tetragonal LiHg2TlS4 (I-42m) by DFT-LDA -> calculated width of the largest electronic gap close to EF 0.422 eV, calculated highest occupied to lowest unoccupied eigenvalue gap 0.422 eV
MgCu2F8 (I422), Au substituting for Cu, 1 in 8 by r2SCANh -> calculated width of the largest electronic gap close to EF 2.004 eV, calculated highest occupied to lowest unoccupied eigenvalue gap 2.004 eV
monoclinic MgCd3Zn2Se6 (Cm), As_Se (site 4 of 6), 1 out of 18 by TM -> calculated width of the largest electronic gap close to EF 0.783 eV, calculated highest occupied to lowest unoccupied eigenvalue gap 0.000 eV
monoclinic Ag2CdSnS2Se2 (C2), P_Se, 1 out of 8 by LAK -> calculated width of the largest electronic gap close to EF 0.530 eV, calculated highest occupied to lowest unoccupied eigenvalue gap 0.000 eV
trigonal Mg3Nb6O11 (P-3m1), Br_O (next to 1 Mg and 3 Nb), 1 out of 22 by r2SCAN meta-GGA -> calculated width of the largest electronic gap close to EF 0.487 eV, calculated highest occupied to lowest unoccupied eigenvalue gap 0.000 eV
monoclinic BeZnTe2 (Cm), V_Te (q = 0) (site 3 of 4), simulation box of 32 atoms by DFT (PBEsol) -> calculated width of the largest electronic gap close to EF 1.763 eV, calculated highest occupied to lowest unoccupied eigenvalue gap 1.763 eV
monoclinic RbTaSBr4 (C2), V_Br (q = 0) (3-fold site), simulation box of 28 atoms by r2SCAN0 -> calculated width of the largest electronic gap close to EF 1.956 eV, calculated highest occupied to lowest unoccupied eigenvalue gap 1.675 eV, net spin magnetization integrated over the cell 1 μB, maximum atom-resolved spin moment 0.447 μB
trigonal Sn5S6Se4 (P3m1) by HSE06+D3(BJ) -> calculated width of the largest electronic gap close to EF 1.328 eV, calculated highest occupied to lowest unoccupied eigenvalue gap 1.328 eV; vs measured: SnS1.2Se0.8 (alloy, P-3m1): band gap 1.71 eV (300 K, piezoreflectance)